Task: estimate the r2SCAN result for Zr4MnRh3 in P4/mmm.
Answer: nearest neighbours (Zr–Rh) 2.80 Å and nearest neighbours (Zr–Mn) 2.90 Å

Task: estimate the r2SCAN result for V9Mn2 in C2/m.
Answer: colour CIELAB (L*) 81, colour CIELAB (a*) 0.00, colour CIELAB (b*) 3 and colour CIELAB (C*) 3

Task: estimate the HSE06 result for Ba4LaIr3O12 in C2/m.
Answer: sizes of the largest moments within atomic spheres (Ir) 0.62 μB and sizes of the largest moments within atomic spheres (O) 0.15 μB

Experiment gives Zn2V2O7 (C2/c) a bulk modulus of 58 GPa (powder, synchrotron XRD under pressure).
Task: estimate the r2SCAN result for Zn2V2O7 in P-1.
Answer: shear modulus 36.6 GPa, Young's modulus 98.7 GPa, Poisson ratio 0.35, density 4.22 g/cm³, hydrostatic bulk modulus 102 GPa and universal anisotropy index 0.36

Task: estimate the r2SCAN result for Mg4Ag2Ga5 in P2/m.
Answer: formation energy -0.12 eV/atom

Task: estimate the r2SCAN+rVV10 result for VSbS3 in Pnma.
Answer: Curie temperature 189 K, mean field temperature 1060 K, Curie Weiss temperature 1060 K, magnon bandwidth 467 meV, spin wave stiffness 119 meV Å² and exchange stiffness 0.93 pJ/m

Task: estimate the r2SCAN+rVV10 shifted to the HSE06 gap result for Cs4SeS in P4/mmm.
Answer: onset of direct absorption at 1 per μm 3.40 eV, calculated onset above band gap 0.61 eV, onset of direct absorption at 10 per μm 3.62 eV, direct absorption at 589 nm 0.00 per μm and efficiency of an ideal solar cell 0.5 μm thick by direct absorption 1.6 %

Task: estimate the r2SCAN result for K2PaSbO6 in P4/mmm.
Answer: formation energy -2.56 eV/atom